Computed values

| compound | symmetry | method | theoretical E_g [eV] | measured |
|---|---|---|---|---|
| RbKAgMgF6 | P4mm | DFT (r2SCAN) | 0.25 | - |
| BaYCuSe3 | P21/m | HSEsol | 1.43 | - |
| LaTe | P63/mmc | DFT (r2SCAN) | 0.00 | LaTe (NaCl type, Fm-3m): band gap = 0 eV (a metal, no gap) |
| SrCu2P4 | I4/mmm | hybrid DFT (HSE06) | 0.00 | - |
| LiBF4 | I41/a | DD-r2SCANH | 15.86 | - |
| CaBr4 | R-3m | hybrid DFT (HSE06) | 2.80 | - |
| Ag2HgI4 | P-42m | hybrid DFT (HSE06) | 2.05 | Ag2HgI4 (I-4): band gap = 2.45 eV (nanostructure, diffuse reflectance) |
| BeSnF6 | Fm-3m | r2SCAN+rVV10 | 5.69 | - |
| Li2IrF6 | P-31m | DFT (r2SCAN) | 0.55 | - |
| Li2NiFe3F12 | Cmm2 | r2SCAN+U | 0.91 | - |
| InGeTe3 | R-3 | r2SCAN+rVV10 | 0.87 | - |
| LiRhF4 | P21/c | hybrid DFT (HSE06) | 3.19 | - |
| Ba2MgCd3Bi4 | P-4m2 | DFT (PBE) | 0.00 | - |
| CoSbO4 | F222 | r2SCAN+U | 1.23 | - |
| In4SnTeBr4 | Imm2 | an optimally tuned hybrid with spin-orbit coupling | 0.74 | - |
| Ac2PtO2 | P-3m1 | hybrid DFT (HSE06) | 1.76 | - |
| NaCeTe2 | I41/amd | DFT (r2SCAN) | 0.91 | - |
| ordered Cs1.5K0.5O | R-3m | DFT (r2SCAN) | 1.00 | - |
| BaBeGe2Te6 | P1 | hybrid DFT (HSE06) | 1.21 | - |
| K2InH2(BH4) | P21/c | r2SCANh | 1.86 | - |
| LiCrTcO4 | P21 | r2SCAN+U | 1.02 | - |
| Y3AgSe5 | Cm | HSEsol | 1.86 | - |
| Cs2SnO2S | Cmcm | hybrid DFT (HSE06) | 3.63 | - |
| Ba2GdUO6 | Fm-3m | hybrid DFT (HSE06) | 3.91 | - |